Computed values

compound & space group & expt. & method & atomic volume [Å^3/atom] \\
\hline
tetragonal Hf3VC2N2 & P4mm, tetragonal & - & DFT (r2SCAN) & 12 \\
tetragonal silicon(IV) sulfide & I-42d, tetragonal & volume = 21.34 Å³/atom (diffraction) & TM & 21 \\